MACE-MPA-0 (machine-learned potential) run on Al₄CN₂O in I4̄2m, tetragonal, V_O[0] center, supercell size: 40 atoms, reference: pure elements finished: defect formation energy = 7.15 eV
HSE06 hybrid DFT run on La₆In₂CO in Fm3̄m, cubic, Cl_C center, 1 out of 4 finished: N(E) within ~0.4 eV of E_F = 0.405 states/eV per atom
DFT (PBEsol) run on InGaAl6N8 in P3m1 (remark: doubtful) finished: ⟨ε_∞⟩ = 5.166, long-wavelength index of refraction (isotropic average) = 2.273
HSE12s run on ordered Mg₀.₄Cd₀.₆S (100) in I4̄m2, tetragonal, slab thickness = 6.1 Å finished: computed minimum direct band gap = 3.102 eV
SCAN0 run on ilmenite-type ZnSnO3 in R-3, Co substituting for Zn, 7.14% Co finished: computed maximum gap around the Fermi energy = 4.020 eV, computed HOMO-LUMO energy gap ΔE_HL = 4.020 eV, net spin magnetic moment per cell = 3 Bohr magnetons, maximum spin magnetic moment on a single atom = 2.785 Bohr magnetons [measured: undoped ZnSnO3 (R-3): optical gap 3.7 eV (at an unstated temperature, by optical absorption)]
r2SCAN meta-GGA run on Mg9Zr3ZnCu23 in P31m finished: N(E) within ~0.4 eV of E_F = 0.402 states/eV per atom
r2SCAN meta-GGA run on AlB2-type HfB2 in P6/mmm, Ni substituting for Hf, 1 in 8 finished: substitution energy E_sub = 4.68 eV
r2SCAN+SOC run on Mo2Ir5Pt in Amm2, W substituting for Mo (site 2 of 2), 1 in 8 finished: N(E) within ~0.4 eV of E_F = 0.717 states/eV per atom
HSE06 hybrid DFT run on Sc₃Pd₂Ni in P4/mmm, tetragonal, Au_Pd center, 1 out of 8 finished: N(E) within ~0.4 eV of E_F = 0.518 states/eV per atom
optB88-vdW run on ordered ZrS₀.₄Se₁.₆ in C2/m, monoclinic, V_Se[0] center (site 4 of 4), 30-atom simulation cell (remark: doubtful: the moment doesn't fit the electron count, so bands are partly filled on this k-mesh) finished: net spin magnetic moment per cell = 0.971 Bohr magnetons, maximum spin magnetic moment on a single atom = 0.243 Bohr magnetons
DFT-LDA run on Ga₆N₅Sb in Pm, monoclinic, V_Ga[0] center (site 3 of 6), 24-atom simulation cell finished: N(E) within ~0.4 eV of E_F = 0.114 states/eV per atom
r2SCAN meta-GGA run on Ag₂CuAl₂ in R3̄m, rhombohedral, Al_Ag[0] center, 35-atom simulation cell finished: N(E) within ~0.4 eV of E_F = 0.283 states/eV per atom